Simulation summary

Within HSE06, TiV2N (P4/nmm, no. 129) is found to have a theoretical energy gap of 0.0 eV.

Within HSE06, ZnIn2S4 (I-4, no. 82) is found to have a theoretical energy gap of 2.6 eV. Measurements on ZnIn2S4 (phase not stated) find a band gap of 2.99 eV (single crystal, 91 K).

monoclinic NaSbS2 (C2/c) was studied in HSE06, where its theoretical energy gap equals 1.6 eV. When NaSbS2 (C2/c) is measured, the band gap is 1.73 eV (monoclinic, powder, 300 K, UV-Vis diffuse reflectance).

LaAu4Zn2 (I4/mmm, no. 139) was studied in r²SCAN, where its theoretical energy gap equals 0.0 eV.

Within HSE06, perovskite LaYO3 is found to have a theoretical energy gap of 6.3 eV.

Hf7MoO16 (Fm-3m, no. 225) was studied in r2SCAN0, where its theoretical energy gap equals 5.2 eV.

Within HSE06, Tl2Ba3O6 (I4/mmm, no. 139) is found to have a theoretical energy gap of 0.1 eV.

PrPaO4 (I41/amd) was studied in HSE06 (remark: 4f levels left out), where its theoretical energy gap equals 4.4 eV.

CuIn2S3I (P1, no. 1) was studied in HSE06, where its theoretical energy gap equals 1.9 eV.

Within HSE06+D3, Ho2O2Te (I4/mmm, no. 139) (remark: 4f levels left out) is found to have a theoretical energy gap of 1.6 eV.

Within HSE06, BaSr4O5 (R-3m) is found to have a theoretical energy gap of 4.2 eV.

Within HSE06, TlThF5 (P21/c, no. 14) is found to have a theoretical energy gap of 5.9 eV.